[PET-OMat-S (machine-learned potential)] Cd3Pb2Se3TeS (space group Cm): frequency of the lowest Γ-point optical mode (negative values denote imaginary frequencies) = 15.91 1/cm
[DFT (r2SCAN)] SnGe2SiO8 (space group Cmmm), -1.6% uniaxial strain along [010]: lattice parameter a = 6.209 Å, b-axis length = 6.235 Å, c = 5.877 Å, ρ = 6.131 g/cm³, mean nearest-neighbour distance = 1.850 Å, shortest Ge–neighbor distance in the first coordination shell = 1.893 Å
[WC+SOC] spinel CdGa2O4 (space group Fd-3m), at a pressure of 4 GPa: conduction-band effective mass = 0.20 m_e
[SevenNet-0 (machine-learned potential)] Cl6 K1 V1 (space group F-43m), under uniaxial strain of -2% in the [111] direction: strain-induced change in total energy = 0.339 meV/atom, uniaxial tensile stress (negative in compression) = -0.173 GPa
[DFT (r2SCAN)] Ba2 Br1 Ga1 O3 (space group P4/nmm): ΔHf = -2.62 eV per atom
[DFT (r2SCAN)] Lu1 Se4 Ta1 (space group P2/c), at a pressure of 1 GPa: volume per atom = 24.2 Å3/atom
[hybrid DFT (HSE06)] Cr1 Te2 (space group C2/m), spin spiral, turn angle 120°: total magnetic moment per atom = 0.00 Bohr magnetons per atom [measured: Cr1 Te2 (P-3m1): saturation moment per atom 0.7 μB (magnetisation)]
[DFT-PBEsol] Hf1 Te4 V2 (space group C2/m) (remark: not the ground state): ΔHf = -0.43 eV per atom
[DFT (r2SCAN)] Pt4Cd3Al (space group I4/mmm): ΔHf = -0.54 eV per atom
[optB88-vdW] In5 P2 Sb3 (space group Immm), [100]–[001] shear strain: +2.25%: near-Fermi-level density of states (DOS, window half-width ≈ 0.2 eV) = 0.559 states/eV per atom
[DFT (LDA)] Ge3Sn2Se2Te3 (space group C2/m): ΔHf = -0.15 eV per atom
[DFT-PBEsol] Au2 Mg2 Pb2 Sr1 (space group R-3m): near-Fermi-level density of states (DOS, window half-width ≈ 0.2 eV) = 0.309 states/eV per atom
[PBEsol+DMFT] O1 Ti6 (space group P-31c), +2% (0001) biaxial strain, out-of-plane dimension fixed: computed energy band gap = 0.00 eV
[hybrid DFT (HSE06)] Cd2 Ge1 O6 Si1 (space group R3): volume per atom = 10.9 Å3/atom
[GLLB-SC] Na3TaF8 (space group C2/c), +2% biaxial strain in the (100) plane: computed energy band gap = 8.48 eV
[DFT (LDA)] C10H12N2O8S2 (space group P-1), under biaxial strain of -1% in the (001) plane: computed direct band gap = 3.126 eV
[DFT (r2SCAN)] Al1 Pd1 Tc1 Ti1 (space group F-43m): volume per atom = 14.4 Å3/atom
[r²SCAN+rVV10] Al1 Cu6 Ti5 (space group Immm): ΔHf = -0.16 eV per atom
[DFT (LDA)] Ar (space group R-3m), at a pressure of 2 GPa (remark: doubtful: it includes the strain energy of another functional's geometry): H − H_bcc = -12.18 meV/atom
[HSE06+D3] β-KrF2, at a pressure of 2 GPa: ΔV/V = -12.07 %
[DFT-PBEsol] As1 La2 Te1 (space group P63/mmc): compression modulus = 66 GPa
[r²SCAN+rVV10] Ge1 Sc2 Te4 (space group R3m): near-Fermi-level density of states (DOS, window half-width ≈ 0.2 eV) = 0.190 states/eV per atom
[PET-OMat-S (machine-learned potential)] As1 B4 N2 P1 (space group Cm): volume per atom = 10.5 Å3/atom
[hybrid DFT (HSE06)] SnHg4S5 (space group P3m1) (remark: doubtful: it includes the strain energy of another functional's geometry): ΔHf = -0.19 eV per atom